Simulation summary

orthorhombic titanium orthosilicate in C2221; r2SCAN50+SOC; computed Eg^dir: 9.535 eV
rhombohedral ordered SnS0.4Se0.4Te0.2 in R3m; TM; computed Eg^dir: 0.257 eV
ScGaAlN3 in P3m1, +0.75% biaxial strain in the (0001) plane; rSCAN; computed Eg^dir: 2.527 eV
rhombohedral ordered Si0.5Ge0.5 in R-3m, biaxial ε∥ = +0.75%, (0001) plane; GFN1-xTB (tight binding) (remark: doubtful: the gap is so narrow that the bands may be crossed or inverted); computed Eg^dir: 0.030 eV
monoclinic antimony(III) oxide in P21/c, biaxial ε∥ = -2.4%, (010) plane; evGW0@r2SCAN; computed Eg^dir: 3.682 eV [observed: unstrained Sb2O3 (orthorhombic, Pccn): optical gap 3.3 eV]
tetragonal Sc2GaN3 in I4/mmm, biaxial ε∥ = +1%, (001) plane; HSE06; computed Eg^dir: 1.590 eV; strain energy Es: 2.431 meV atom⁻¹; average in-plane stress (tensile positive): 3.544 GPa
rhombohedral KTlPb2Br6 in R3, using the KTlSn2Br6 cell parameters; AM05; computed Eg^dir: 2.557 eV
monoclinic Sr2PtTeO6 in C2/m; LC-ωPBE+SOC; computed Eg^dir: 9.007 eV
tetragonal ordered ZnSe0.125Te0.875 in P-42m; GW (G0W0 from r2SCAN); computed Eg^dir: 2.398 eV
hexagonal boron phosphide in P-6m2, uniaxial strain ∥ [1-100]: -2%; r2SCAN+rVV10; computed Eg^dir: 0.927 eV [observed: BP (F-43m): smallest direct gap 4.25 eV (film, photo- and electroreflectance)]
1T-SnSe2 in P-3m1, +3% shear strain between [11-20] and [1-100]; LDA; computed Eg^dir: 1.051 eV [observed: unstrained SnSe2 (CdI2 type, P-3m1): smallest direct gap 1.62 eV (single crystal, 300 K, forbidden direct transitions, optical absorption edge)]
tetragonal Li3PTe4 in I-42m; TM; computed Eg^dir: 1.305 eV